Computed values

At the HSE06 hybrid DFT level, KSi₂BO₆ (P1) shows a computed least direct gap of 7.28 eV.
At the PBE0 level, Rb₂SrTa₂O₇ (rubidium strontium tantalum oxide) (I4/mmm) shows a computed least direct gap of 4.91 eV, a density of 6.72 g/cm³ and an energy above competing phases of -36 meV/atom.
At the HSE06 hybrid DFT level, NaAu₂TaSe₄ (sodium gold tantalum selenide) (P-42m) shows a computed least direct gap of 2.08 eV.
At the r2SCAN meta-GGA level, CaZn₂As₂ (calcium zinc arsenide) (P-3m1) shows a computed least direct gap of 0.87 eV.
According to r2SCAN+U, RbCrO₂ (rubidium chromium oxide) (R-3m) has a computed least direct gap of 3.06 eV.
At the HSE06 hybrid DFT level, KAgMoS4 (I-4) shows a computed least direct gap of 2.32 eV.
At the r2SCANh level, Sr₂InTaO₆ (strontium indium tantalum oxide) (I4/m) shows a computed least direct gap of 5.81 eV, a density of 7.06 g/cm³ and an energy above competing phases of 7 meV/atom. As measured, Sr2InTaO6 (P21/c) has a band gap of 3.84 eV (powder, diffuse reflectance).
At the HSE06 hybrid DFT level, CsTlY₂Te₄ (cesium thallium yttrium telluride) (R-3m) shows a computed least direct gap of 2.41 eV.